Simulation summary

1. W3MoO12 (P4/mmm), -2% biaxial strain in the (110) plane: LDA theoretical minimum direct energy gap 0.172 eV
2. ordered Zr<sub>0.5</sub>Ti<sub>0.5</sub>Se<sub>2</sub> (#125): PBE D<sub>calc</sub> 5.435 g cm⁻³, mean nearest-neighbour distance 2.539 angstrom, cell length a 6.624 angstrom, c lattice constant 6.336 angstrom, mean first-shell distance at the Se site 2.481 angstrom
3. Cd3SSeTe (P3m1): PBE D<sub>calc</sub> 5.212 g cm⁻³, mean nearest-neighbour distance 2.656 angstrom, cell length a 4.418 angstrom, average distance from the Cd site to its 4 nearest neighbors 2.712 angstrom
4. alpha-rhombohedral boron, +3% uniaxial deformation along [1-100], cell otherwise fixed: PBEsol strain energy per atom 8.743 meV/atom, uniaxial stress (tension positive) 12.79 GPa
5. HfVO4 (I-4m2), started as Imm2: PBEsol theoretical bandgap 0.0 eV
6. Co2PdNi3 (P3m1), -4.5% biaxial strain in the (0001) plane: LDA net magnetization 0.9 Bohr magnetons per atom
7. Al<sub>2</sub>Ga<sub>2</sub>N<sub>3</sub>P (#156): PET-OMat-S (machine-learned potential) atomic volume 13 Å^3/atom
8. ordered W<sub>0.5</sub>Mo<sub>0.5</sub>S<sub>1.75</sub>Se<sub>0.25</sub>, ultrathin sheet, isotropic in-plane strain of +2%: GFN1-xTB (tight binding) theoretical minimum direct energy gap 1.480 eV
9. SnZrSrBaO<sub>6</sub> (#216): PBEsol cell length a 8.258 angstrom, D<sub>calc</sub> 6.261 g cm⁻³, mean nearest-neighbour distance 2.231 angstrom
10. zinc-blende gallium antimonide (#216), external pressure of 2 GPa: WC enthalpy referenced to the hexagonal wurtzite (WZ) structure -9.43 meV/atom
11. copper (#227): PET-OMat-S (machine-learned potential) atomic volume 13 Å^3/atom; vs experimental value: Cu (Fm-3m): volume = 11.81 Å³/atom (diffraction)
12. B2 NiMn (Pm-3m), at 10 GPa: PET-OMat-S (machine-learned potential) atomic volume 12 Å^3/atom; vs experimental value: NiMn (P4/mmm) at ambient pressure: volume = 11.89 Å³/atom (diffraction)
13. ordered In<sub>0.8</sub>Al<sub>0.2</sub>P<sub>0.8</sub>As<sub>0.2</sub> (#44): HSE06 theoretical bandgap 1.3 eV
14. FeSi-type RuGe, external pressure of 3 GPa: PBE atomic volume 14 Å^3/atom
15. Cu<sub>2</sub>HfSrSb<sub>4</sub> (#99), external pressure of 4 GPa: PET-MAD-S 1.6 (machine-learned potential) atomic volume 22 Å^3/atom
16. Ni3PtSi4 (Pm), +4.5% shear strain between [100] and [010]: r²SCAN+rVV10 D(E) averaged from about 0.2 eV below to about 0.2 eV above E<sub>F</sub> 0.286 states/eV per atom